Computed values

Formula, Symmetry, System, Method, Remark, Result, experiment
intermetallic Cr2Co, #227, -0.5% biaxial strain in the (111) plane, HSE06, without LO-TO splitting, highest zone-center phonon 314 cm-1, -
ordered BCl1.5I1.5, #6, at 3 GPa, evGW0@r2SCAN, -, calculated smallest direct gap 5.060 eV, -
Zn2Y6Ga3Si, I4mm, -, PBEsol, -, bulk modulus 72 GPa, -
Fe2P-type Pd2Ge, -, -1% biaxial strain in the (0001) plane, r2SCAN, -, "density of states within about 0.2 eV of the Fermi level 0.208 states/eV per atom; energy relative to the unstrained cell 1.407 meV/atom; mean in-plane stress, positive in tension -1.460 GPa", -
ordered In0.2Al0.8Sb0.8As0.2, #8, -, PET-MAD-S 1.6+D3(BJ) (machine-learned potential), -, elastic Debye temperature 267.9 K, -
KAlSi, P-6m2, -, HSE06, -, calculated band gap 0.61 eV, -
gold antimonide (Au2Sb), #225, -, PBEsol, -, formation energy 0.09 eV/atom, -
ordered Ta0.5Nb0.5Zn, #123, -, r2SCAN, -, resistivity from phonons at 300 K (in the basal plane) 9.004 μΩ cm; resistivity from phonons at 300 K (along c) 35.46 μΩ cm; electron-phonon coupling constant λ 0.382; electrons' mean free path at 300 K 10.49 nm, -
ordered SnS1.5Te0.5, #164, -, r2SCAN+D3(BJ), -, lattice constant a 7.538 Å; lattice constant c 6.264 Å; density 4.969 g/cm³; mean distance to the nearest neighbour 2.644 Å; shortest distance from S to its first shell of neighbours 2.600 Å; longest distance from S to its first shell of neighbours 2.602 Å, -
intermetallic ScRh2Cu, #123, -, BEEF-vdW, without LO-TO splitting, highest zone-center phonon 232 cm-1, -
ordered Sc2Mo0.5W0.5N4, #22, -, PBEsol, -, formation energy -1.19 eV/atom, -
LiO2Cl, #63, at 2 GPa, r2SCAN+D3(BJ), without LO-TO splitting, highest zone-center phonon 859 cm-1, -
barium magnesium selenide (BaMg3Se4), #194, -, PBEsol, -, volume 23.3 Å³/atom, -
La4Pt2Si5Ge, Fmm2, -, PET-OMat-S (machine-learned potential), -, volume 22.3 Å³/atom, -
zinc-blende AlAs, F-43m, -1.5% uniaxial strain along [110], r2SCAN, -, lowest optical phonon at the zone centre (negative if imaginary) 358.3 cm⁻¹; mean electronic relative permittivity 8.189; long-wavelength refractive index (mean over directions) 2.862, "unstrained AlAs (F-43m): electronic permittivity = 8.16; unstrained AlAs (sphalerite, F-43m): refractive index = 3.2 (at 540 nm)"
Cs2TeCl4I2, #139, at 4.5 GPa, HSE06, -, calculated smallest direct gap 2.240 eV, -
MgSb2O6, #12, -, HISS+SOC, -, calculated smallest direct gap 4.616 eV; hole mass (harmonic mean over directions) 3.724 m_e, "MgSb2O6 (P42/mnm): optical gap = 4.05 eV (the middle of three measurements from 3.86 to 4.3 eV, at an unstated temperature)"
lanthanum ruthenium rhodium germanide (La2RuRhGe2), #115, -, PBEsol, -, density 8.171 g/cm³; mean distance to the nearest neighbour 2.701 Å; lattice constant a 4.227 Å; lattice constant c 7.133 Å; mean distance from the La site to its 8 nearest neighbours 3.106 Å, -
GaSbO4, F-43m, -, r2SCAN, doubtful, hole mass (harmonic mean over directions) 2.577 m_e, -
intermetallic TaCu2Al3, #123, on the lattice of TaCu2Zn3, MS2, -, density of states within about 0.2 eV of the Fermi level 0.346 states/eV per atom, -
intermetallic TaZr2Mo5, #139, -, r2SCAN, -, lowest optical phonon at the zone centre (negative if imaginary) 106.7 cm⁻¹, -
ordered CdS0.25Se0.5Te0.25, #65, -, r2SCAN, -, formation energy -0.58 eV/atom, -
ZnPbSeTe, #160, -, BEEF-vdW, -, volume 35.4 Å³/atom, -
intermetallic MgTiPdIn, #216, -, PBEsol, -, density of states within about 0.2 eV of the Fermi level 0.562 states/eV per atom; mean Fermi velocity 3.682 10⁵ m/s; shear modulus (Hill average) 26.51 GPa; Young's modulus (Hill average) 73.46 GPa; elastic constant C11 114.9 GPa; elastic constant C12 102.9 GPa, -
CdSnO3, R3c, -, r2SCAN, doubtful: two programs disagree under PBEsol, lattice thermal conductivity along the c axis at 300 K 7.200 W/(m K); mean lattice thermal conductivity at 300 K with a single isotope of each element 7.529 W/(m K), -
ordered BeHgS0.5Te1.5, #25, -2% biaxial strain in the (001) plane, HSE06, without LO-TO splitting, highest zone-center phonon 512 cm-1, -
KInO2, P63/mmc, -, PBEsol, -, volume 14.4 Å³/atom, -
CaHfGeO5, C2/c, -, r2SCAN0, -, calculated band gap 6.82 eV, -
ordered FrRbAg2Te1.5Se0.5, #8, -, PBEsol, -, formation energy -0.60 eV/atom, -
sodium lutetium oxide (NaLuO2), #194, -1% uniaxial strain along [1-100], HSE06, -, calculated smallest direct gap 5.349 eV, -
intermetallic CaSc2Ru, #123, -, HSE06, -, calculated band gap 0.00 eV, -
strontium copper silver arsenide (Sr3CuAg2As3), #155, -, r2SCAN, -, volume 24.4 Å³/atom, -